Calculated properties

With r2SCAN meta-GGA, we obtain for a calcium atom occupying a potassium lattice site (Ca(K)) in beta-KP2SbSe6 (substituted fraction x = 1/4) a cell length a of 6.913 Å, a b-axis lattice constant of 8.095 Å, a c-axis lattice parameter of 10.09 Å, a doped-site bond distance d_avg, averaged over the 13 nearest neighbours of 3.516 Å and a change in cell volume per atom of -2.417 %.

With r2SCAN meta-GGA, we obtain for Nb8TaIr23 (space group P4/mmm) a cell length a of 7.839 Å and a c-axis lattice parameter of 7.788 Å.

With DFT (PBEsol), we obtain for orthorhombic Ca2GeAs2 (space group Cmc2_1, orthorhombic) a cell length a of 3.946 Å, a b-axis lattice constant of 19.16 Å, a c-axis lattice parameter of 6.272 Å, a calculated density of 4.238 g/cm³, a nearest-neighbor distance averaged over all atoms of 2.685 Å and a mean bond length at the Ca site for 6-fold coordination of 3.039 Å.

Calculations on Ta3NbMo4 (space group P4/mmm) with r2SCAN meta-GGA yield a cell length a of 4.549 Å and a c-axis lattice parameter of 6.435 Å.

With r2SCAN meta-GGA, we obtain for an arsenic atom occupying a phosphorus lattice site (As(P)) in chalcopyrite cadmium germanium phosphide (space group I-42d, tetragonal) (substituted fraction x = 1/16) a cell length a of 5.779 Å, a c-axis lattice parameter of 10.85 Å, a doped-site bond distance d_avg, averaged over the 4 nearest neighbours of 2.524 Å and a change in cell volume per atom of 0.749 %.

With HSE06 hybrid DFT, we obtain for an indium atom occupying a calcium lattice site (In(Ca)) (site 2 of 2) in two-layer pseudowollastonite (calcium metasilicate) (space group C2/c, monoclinic) (substituted fraction x = 1/6) a cell length a of 11.91 Å, a b-axis lattice constant of 6.886 Å, a c-axis lattice parameter of 10.60 Å, a doped-site bond distance d_avg, averaged over the 8 nearest neighbours of 2.639 Å and a change in cell volume per atom of 1.364 %.

When LiLa2RuO6 (P21/c) is measured, a = 5.556, b = 5.598 Å (powder, 300 K, neutron diffraction, on the paper's own axes). Calculations on LiLa2RuO6 (space group P21/c) with r2SCAN meta-GGA (remark: not the ground state) yield a cell length a of 5.542 Å, a b-axis lattice constant of 5.669 Å and a c-axis lattice parameter of 9.587 Å.

Calculations on a palladium atom occupying a titanium lattice site (Pd(Ti)) in tetragonal titanium disulfide (TiS2) (space group I4_1/amd, tetragonal) (substituted fraction x = 1/8) with DFT (PBEsol) yield a cell length a of 6.801 Å, a c-axis lattice parameter of 9.565 Å, a doped-site bond distance d_avg, averaged over the 6 nearest neighbours of 2.394 Å and a change in cell volume per atom of -0.272 %.

Calculations on tetragonal ZnAt2 (space group I-42d, tetragonal) with HSE06 hybrid DFT yield a cell length a of 6.683 Å and a c-axis lattice parameter of 11.72 Å.

Calculations on a germanium atom occupying an aluminum lattice site (Ge(Al)) (site 1 of 5) in tetragonal Ti3Ru8Al5 (space group I4mm, tetragonal) (substituted fraction x = 1/10) with r2SCAN meta-GGA yield a cell length a of 4.259 Å, a c-axis lattice parameter of 24.15 Å, a doped-site bond distance d_avg, averaged over the 8 nearest neighbours of 2.602 Å and a change in cell volume per atom of -0.036 %.

With r2SCAN meta-GGA, we obtain for an indium atom occupying a cadmium lattice site (In(Cd)) (next to 4 Te) in rhombohedral Mg2Cd2SeTe3 (space group R3m, rhombohedral) (substituted fraction x = 1/8) a cell length a of 4.549 Å, a c-axis lattice parameter of 44.34 Å, a doped-site bond distance d_avg, averaged over the 4 nearest neighbours of 2.902 Å and a change in cell volume per atom of 1.116 %.

Calculations on a bismuth atom occupying a tellurium lattice site (Bi(Te)) (next to 4 Cd) in monoclinic Cd3Hg2Se2Te3 (space group Cm, monoclinic) (substituted fraction x = 1/9) with r2SCAN meta-GGA yield a cell length a of 7.822 Å, a b-axis lattice constant of 4.520 Å, a c-axis lattice parameter of 18.81 Å, a doped-site bond distance d_avg, averaged over the 4 nearest neighbours of 2.833 Å and a change in cell volume per atom of 0.266 %.

Experimentally, BeSe (F-43m) has a = 5.13 Å (sphalerite) and a density of 4.315 g/cm³ (sphalerite). With r2SCAN meta-GGA, we obtain for zincblende beryllium selenide (space group F-43m, cubic) a cell length a of 5.162 Å, a calculated density of 4.248 g/cm³, a nearest-neighbor distance averaged over all atoms of 2.235 Å and a mean bond length at the Be site for 4-fold coordination of 2.235 Å.

With r2SCAN meta-GGA, we obtain for rhombohedral AgNi2AsO6 (space group R3, rhombohedral) a cell length a of 4.953 Å and a c-axis lattice parameter of 14.50 Å.

With DFT (PBEsol), we obtain for monoclinic Li4Fe3CoO8 (space group C2/m, monoclinic) a cell length a of 10.06 Å, a b-axis lattice constant of 5.578 Å and a c-axis lattice parameter of 4.909 Å.

Calculations on a bismuth atom occupying a tin lattice site (Bi(Sn)) in rhombohedral magnesium hexafluorostannate (MgSnF6) (space group R-3, rhombohedral) (substituted fraction x = 1/4) with HSE06 hybrid DFT yield a cell length a of 5.464 Å, a c-axis lattice parameter of 13.81 Å, a doped-site bond distance d_avg, averaged over the 6 nearest neighbours of 2.110 Å and a change in cell volume per atom of 2.086 %.